bcc Fe (Im-3m); r²SCAN; volume 11.8 Å³ per atom; vs measured: volume 11.64 Å³/atom (10 K, diffraction)
rock-salt strontium monoxide, under uniaxial strain of +2% in the [001] direction, other dimensions fixed; PBEsol; static dielectric constant 21.7; vs measured: unstrained SrO (Fm-3m): static permittivity 13.3 (273 K, dielectric measurement at 2 MHz)
ThAu$_{2}$ (P6/mmm); rVV10; density of states within about 0.2 eV of the Fermi level 0.638 states/eV per atom; mean Fermi velocity 4.790 10⁵ m/s
PtZnAl (F$\bar{4}$3m); PBEsol; lowest optical phonon at the zone centre (negative if imaginary) 178.5 cm⁻¹
Zr$_{2}$AgNi (P4/mmm); PET-OMat-S (machine-learned potential); volume 18.2 Å³ per atom
TiTaGe$_{2}$Si$_{2}$ (F222); MACE-MPA-0 (machine-learned potential); shear modulus (Hill average) 118.2 GPa; Young's modulus (Hill average) 291.4 GPa
SiC (Imm2); PBE; density of states within about 0.2 eV of the Fermi level 0.212 states/eV per atom
ordered Si$_{0.5}$Sn$_{0.5}$ (P$\bar{6}$m2); r²SCAN; calculated smallest direct gap 0.387 eV